ordered BaMgAl0.25Ga0.75 in No. 107 / MGGAC / calculated band gap 0.00 eV
paolovite (Pd2Sn), tungsten replacing tin (W_Sn), 1 out of 8 / r2SCAN / substitution energy 3.01 eV
Sr5Nb4O15 in No. 164 / r2SCAN / volume 13.3 Å³/atom [observed: Sr5Nb4O15 (P-3c1): volume = 13.30 Å³/atom (293 K, diffraction)]
V6Mo2Mn(001) surface in No. 12, 18.9 Å thick layer / PBEsol / work function 3.62 eV
TiTaMo2 in No. 99, neutral interstitial hydrogen (H_i), 32-site supercell / r2SCAN / density of states within about 0.4 eV of the Fermi level 0.909 states/eV per atom
HfTaW2Si2 in No. 42, titanium replacing tungsten (Ti_W), dopant: Ti, 25% / r2SCAN / density of states within about 0.4 eV of the Fermi level 0.601 states/eV per atom
Ac4O4Br3Cl in I4mm / HLE17 / calculated band gap 5.33 eV
Ba2AuAs in Fm-3m / HSE06 / shear modulus (Hill average) 22.41 GPa / Young's modulus (Hill average) 55.90 GPa / elastic constant C11 78.16 GPa / elastic constant C12 16.17 GPa / elastic constant C44 17.99 GPa / Poisson's ratio (Hill average) 0.247
ordered MoSe1.5Te0.5, neutral selenium-on-tellurium antisite defect (Se_Te) in a sheet, 36-atom supercell, referenced to the pure elements / vdW-DF2 (remark: doubtful: it includes the strain energy of another functional's geometry) / formation energy -1.01 eV
ordered In0.5Al0.5N(010) surface in No. 33, 10.0 Å thick layer / AM05 / calculated smallest direct gap 1.399 eV [observed: In0.5Al0.5N (alloy, wurtzite, P63mc): optical gap = 2.56 eV (film, sputtered on sapphire, degenerate n-type 10^20-10^21 cm-3, Burstein-Moss shifted)]
ZrInTe(100) surface in No. 139, 4.0 Å thick layer / HSE06 / density of states within about 0.2 eV of the Fermi level 0.859 states/eV per atom
Mg2Ge3O8 in No. 186, neutral oxygen vacancy (V_O) (next to 3 Ge and 1 Mg), 26-atom supercell, referenced to the pure elements / revTPSS (remark: doubtful: it includes the strain energy of another functional's geometry) / formation energy 5.26 eV
orthorhombic CaVO3(100) surface, 10.6 Å thick layer / r²SCAN+D3(BJ) / density of states within about 0.4 eV of the Fermi level 0.199 states/eV per atom / spin polarisation near the Fermi level 95.45 % / largest spin moment on one atom 1.244 μB
MnRhCoZn(110) surface in No. 216, 4.1 Å thick layer / r2SCAN / work function 4.16 eV
Nb3V2C2N3 in P3m1, neutral V-on-Nb antisite (site 3 of 3), 40-atom cell, from the pure elements / PET-OMAD-S (machine-learned potential) / formation energy 0.09 eV
SrScCuTe3 in P21/m, (010) surface, 6.3 Å film / optB88-vdW / ionization potential 4.27 eV
ordered Rb0.5K0.5SbS2(100) surface in No. 5, 11.4 Å thick layer / TASK / ionization potential 4.91 eV
ZrSHCl in R3m, sheet, 1 layer / HSE06+D3 / calculated smallest direct gap 3.136 eV / hole mass (harmonic mean over directions) 0.567 m_e
Nb2V3Ru3 in No. 65 / PBEsol / density of states within about 0.4 eV of the Fermi level 0.973 states/eV per atom / energy of mixing from V5Ru3 and Nb5Ru3 in the Cmmm structure 43.76 meV/atom
CrIrCo2 in Cmcm / PBEsol / lattice constant a 5.100 Å / lattice constant b 8.775 Å / lattice constant c 4.016 Å / density 13.38 g/cm³ / mean distance to the nearest neighbour 2.461 Å / shortest distance between two atoms 2.442 Å
K2FeGeTe4 in I-42m, neutral Fe vacancy, 32-atom cell / LDA (remark: doubtful: the moment doesn't fit the electron count, so bands are partly filled on this k-mesh) / net spin moment of the cell 13.66 μB / largest spin moment on one atom 3.232 μB
filled skutterudite PrRu4P12 / r2SCAN / density of states within about 0.4 eV of the Fermi level 0.457 states/eV per atom / spin polarisation near the Fermi level 50.01 % / largest spin moment on one atom 2.030 μB
alpha-Rb2Te in Pnma / BEEF-vdW (remark: doubtful: it includes the strain energy of another functional's geometry) / formation energy -1.03 eV/atom
ZrSn3S8 in No. 156, arsenic replacing sulfur (As_S) (site 4 of 8), 1 out of 24 / HSE06+D3(BJ) (remark: doubtful: a hybrid seldom loses a moment, so this one has probably kept a false state from its start) / calculated widest gap near the Fermi level 1.140 eV / calculated gap between filled and empty levels 0.000 eV / net spin moment of the cell 0.000 μB / largest spin moment on one atom 0.000 μB
IrSF, lead replacing iridium (Pb_Ir) in a sheet, 1 out of 12 / PBEsol / net spin moment of the cell 1 μB / largest spin moment on one atom 0.080 μB
cadmium silicon phosphide(110) surface in No. 122, 18.0 Å thick layer / r²SCAN+D4 (remark: doubtful: it includes the strain energy of another functional's geometry) / surface energy 0.93 J/m2
Ti2Ge in No. 129 / optB88-vdW (remark: doubtful: it includes the strain energy of another functional's geometry) / formation energy -0.55 eV/atom
germanium oxide(010) surface in No. 9, 13.4 Å thick layer / rSCAN (remark: doubtful: the cells may differ in a second way, such as a distortion that only some of them made, so their differences needn't come from the stated change) / ionization potential 7.84 eV
CdHgSe2 in I-42d / HSE06 / calculated widest gap near the Fermi level 0.626 eV / calculated gap between filled and empty levels 0.626 eV
Pb4SnSe5 in R-3m, Al substituting for Sn, 1 in 4 / r2SCAN / lattice constant a 4.333 Å / lattice constant c 53.00 Å / mean distance from the doped site to its 6 nearest neighbours 2.663 Å / change in volume per atom -1.051 %
LaZn2Ga2 in No. 69 / r2SCAN / volume 19.5 Å³/atom
ordered Cs0.5Li0.5CuBr2(001) surface in No. 23, 13.5 Å thick layer / PBEsol / electron affinity 2.94 eV